At the PBEsol level, L12 Fe3Ni shows a lattice parameter along the a axis of 3.483 Å, a density of 8.888 g/cm³, a nearest-neighbor distance averaged over all atoms of 2.463 Å, a shortest center-to-vertex distance in the Fe coordination polyhedron of 2.463 Å and a longest Fe bond length in the first coordination shell of 2.463 Å.

According to PBE, CrGa4 (C2/m) (biaxial ε_∥ = +1%, (001) plane) has a lattice parameter along the a axis of 9.159 Å, a b-axis lattice constant of 3.854 Å, a lattice parameter c of 6.212 Å, a density of 6.732 g/cm³, a nearest-neighbor distance averaged over all atoms of 2.716 Å and a shortest center-to-vertex distance in the Cr coordination polyhedron of 2.790 Å.

When Hf0.5Ti0.5O2 (Pbcn) is measured, the density is 7.21 g/cm³. At the PBE level, ordered Hf0.5Ti0.5O2 (Cm) shows a lattice parameter along the a axis of 12.88 Å, a b-axis lattice constant of 3.895 Å, a lattice parameter c of 6.817 Å, a density of 5.905 g/cm³, a nearest-neighbor distance averaged over all atoms of 1.916 Å and an angle β between the conventional lattice vectors a and c of 107.3 deg.

According to PBEsol, IrPtGeSi (P21/m) (-3% uniaxial strain along [010]) has a lattice parameter along the a axis of 5.489 Å, a b-axis lattice constant of 3.506 Å, a lattice parameter c of 6.244 Å, a density of 13.49 g/cm³, a nearest-neighbor distance averaged over all atoms of 2.421 Å and a shortest center-to-vertex distance in the Pt coordination polyhedron of 2.439 Å.

According to PBEsol, Fe13Co3 (P4/mmm) has a lattice parameter along the a axis of 5.600 Å, a lattice parameter c of 5.595 Å, a density of 8.544 g/cm³ and a nearest-neighbor distance averaged over all atoms of 2.423 Å.

According to PBEsol, Cr2FeRuN (P4/mmm) has a lattice parameter along the a axis of 3.767 Å, a lattice parameter c of 3.659 Å, a density of 8.793 g/cm³, a nearest-neighbor distance averaged over all atoms of 2.010 Å, a shortest center-to-vertex distance in the N coordination polyhedron of 1.830 Å and a longest N bond length in the first coordination shell of 1.883 Å.

According to PBE+D3(BJ), ordered WS1.75Se0.25 (P3m1) (biaxial ε_∥ = +2.4%, (0001) plane) has a lattice parameter along the a axis of 3.245 Å, a lattice parameter c of 24.26 Å, a density of 7.798 g/cm³, a nearest-neighbor distance averaged over all atoms of 2.435 Å, a shortest center-to-vertex distance in the W coordination polyhedron of 2.419 Å and a longest W bond length in the first coordination shell of 2.535 Å.

Experiment gives unstrained AlN (P63mc) a = 3.111, c = 4.98 Å and a density of 3.255 g/cm³ (ceramic, 98-99.8% purity). According to PBE, aluminum nitride (biaxial ε_∥ = +2%, (0001) plane) has a lattice parameter along the a axis of 3.195 Å, a lattice parameter c of 4.967 Å, a density of 3.101 g/cm³, a nearest-neighbor distance averaged over all atoms of 1.921 Å, a shortest center-to-vertex distance in the N coordination polyhedron of 1.921 Å and a longest N bond length in the first coordination shell of 1.928 Å.

Experimentally, PbSe (Fm-3m) has a density of 8.1 g/cm³ (300 K). According to rev-vdW-DF2, lead selenide (Pm-3m) has a lattice parameter along the a axis of 3.750 Å, a density of 9.014 g/cm³, a nearest-neighbor distance averaged over all atoms of 3.247 Å and a minimum pair distance r_min around Pb sites of 3.247 Å.

According to PBEsol, HfWO5 (Pmn2_1) (uniaxial [100] strain of -1.5%) has a lattice parameter along the a axis of 3.777 Å, a b-axis lattice constant of 3.906 Å, a lattice parameter c of 13.31 Å, a density of 7.479 g/cm³, a nearest-neighbor distance averaged over all atoms of 1.891 Å and a shortest center-to-vertex distance in the W coordination polyhedron of 1.781 Å.

In experiments on BPS4 (I222), a = 5.25, b = 5.6, c = 9.04 Å (diffraction, on the paper's own axes) and the density is 2.12 g/cm³ (α, orthorhombic, calculated from measured lattice parameters, X-ray). According to PBE+D3(BJ), boron thiophosphate (I222) has a lattice parameter along the a axis of 5.233 Å, a b-axis lattice constant of 5.484 Å, a lattice parameter c of 8.842 Å, a density of 2.225 g/cm³ and a nearest-neighbor distance averaged over all atoms of 1.954 Å.

At the r²SCAN level, ordered Mg0.4Cd0.2Zn0.4O (R3m) shows a lattice parameter along the a axis of 3.277 Å, a lattice parameter c of 40.80 Å, a density of 4.879 g/cm³, a nearest-neighbor distance averaged over all atoms of 1.981 Å, a shortest center-to-vertex distance in the O coordination polyhedron of 1.945 Å and a longest O bond length in the first coordination shell of 2.210 Å.